First-principles data

* ScNbBeSi [Amm2, No. 38]: r2SCAN volume 15.6 Å³ per atom
* NaRhIrAs<sub>2</sub> [I-4m2, No. 119]: r2SCAN volume 19.6 Å³ per atom
* Ag<sub>2</sub>IF·H<sub>2</sub>O [P2<sub>1</sub>, No. 4]: r2SCAN+D4 volume 15.9 Å³ per atom
* YSc<sub>3</sub>(BO<sub>3</sub>)<sub>4</sub> [R32, No. 155]: r2SCAN volume 10.8 Å³ per atom
* Li<sub>3</sub>InP<sub>2</sub> [I-42d, No. 122]: r2SCAN volume 18.1 Å³ per atom
* Pd<sub>3</sub>AuH [Pm-3m, No. 221]: r2SCAN volume 12.9 Å³ per atom
* NaTe<sub>3</sub> [P4/nmm, No. 129]: r2SCAN+rVV10 volume 31.5 Å³ per atom
* CaAgVO<sub>4</sub> [Cmcm, No. 63]: r2SCAN volume 13.9 Å³ per atom [measured: CaAgVO4 (Pnma): volume 13.83 Å³/atom (diffraction)]